Calculated properties

AlAsGeSe (P3m1) was studied in MACE-MPA-0+D3(BJ) (machine-learned potential), where its volume equals 24.7 Å³/atom.

NaZnSeH (R3̄m) (-0.75% biaxial strain in the (11-20) plane) was studied in rev-vdW-DF2, where its volume equals 18.6 Å³/atom.

Y₂Zn (I4/mcm) was studied in r2SCAN+rVV10+SOC, where its volume equals 26.7 Å³/atom.

Within LDA, PdSn₂ (Fm3̄m) (+3% uniaxial strain along [001]) is found to have a volume of 22.0 Å³/atom. Experimentally, unstrained PdSn2 (I41/acd) has a volume of 21.37 Å³/atom (diffraction).

delafossite LaCuO₂ (R3̄m) (+1.2% biaxial strain in the (0001) plane) was studied in HSE, where its volume equals 18.4 Å³/atom. In experiments on unstrained LaCuO2 (R-3m), the volume is 18.10 Å³/atom (diffraction).

Within r²SCAN, BaSr₂CaSe₃S (Pm) is found to have a volume of 30.4 Å³/atom.

RbKHgTe (F-43m) was studied in AM05, where its volume equals 36.4 Å³/atom.

InSnSb₂ (Cmmm) was studied in HISS, where its volume equals 28.2 Å³/atom.

zincblende gallium arsenide was studied in HSE, where its volume equals 22.9 Å³/atom. Measurements on it find a volume of 22.59 Å³/atom (diffraction).

Au₂Ni₃Sn₂ (R3̄m) was studied in AM05, where its volume equals 15.3 Å³/atom.

Within SevenNet-0 (machine-learned potential), Ir₂ZnSi (P4/mmm) is found to have a volume of 14.2 Å³/atom.

Within AM05, PtAl₄Si (P4/mmm) is found to have a volume of 17.3 Å³/atom.